DFT results

Cs2LiFeCl6, (110)-oriented film, about 14 Å thick
functional: TASK
remark: not the ground state
max. atomic spin moment m_s: 4.135 μB

hexagonal silver nickelate (P63/mmc), neutral interstitial fluorine atom (F_i), 32-atom cell
functional: HISS
remark: doubtful: the cells may differ in a second way, such as a distortion that only some of them made, so their differences needn't come from the stated change
max. atomic spin moment m_s: 1.724 μB

MnPtS4 (P2/m)
functional: r2SCAN
max. atomic spin moment m_s: 3.205 μB

dittmarite-type KH2CoPO5
functional: v2-sregTM
max. atomic spin moment m_s: 2.655 μB

NaLa2TlTe4 (P2/m), Cd substituting for Tl, 1 in 4
functional: r2SCAN+rVV10
max. atomic spin moment m_s: 0.391 μB

(010) LaCu2F6 surface (C2/m), 6.1 Å film
functional: r2SCAN
max. atomic spin moment m_s: 0.655 μB

BaHAt (P4/nmm), neutral Ba interstitial, 24-atom cell
functional: r2SCAN
remark: doubtful
max. atomic spin moment m_s: 0.363 μB

(100) ferric arsenate surface (Pmn21), 11.6 Å film
functional: r2SCAN
remark: not the ground state
max. atomic spin moment m_s: 4.155 μB

Cs2LiBi (Cmcm), neutral bismuth-site vacancy (VBi), 32-atom cell
functional: r2SCAN+rVV10
max. atomic spin moment m_s: 0.067 μB

TlFeBr3 (Pnma), (001) surface, 15.1 Å film
functional: r2SCAN+rVV10
max. atomic spin moment m_s: 3.605 μB

lithium cobalt phosphate (C2/c)
functional: PBEsol
max. atomic spin moment m_s: 2.548 μB
measured: LiCoPO4 (olivine, Pnma): ordered moment 3.35 μB (for Co)

TiMo2Se2Te4 (P3m1), neutral molybdenum-site vacancy (VMo) (site 2 of 2), 36-atom cell
functional: B1WC
max. atomic spin moment m_s: 0.101 μB

Na2CrF4 (P21/c)
functional: PBEsol
max. atomic spin moment m_s: 3.170 μB

Ta2MoCo8Ni (P3m1), neutral molybdenum-on-tantalum antisite defect (MoTa) (next to 10 Co, 3 Ni and 3 Ta), 36-atom cell
functional: HSE03
max. atomic spin moment m_s: 2.053 μB

pentavanadium octasulfide (C2/m)
functional: HISS
max. atomic spin moment m_s: 1.946 μB
measured: ordered moment 1.5 μB (for V, neutron diffraction)

BaInCrF6 (P3m1), neutral chromium-site vacancy (VCr), 54-atom cell
functional: HSE06
max. atomic spin moment m_s: 2.881 μB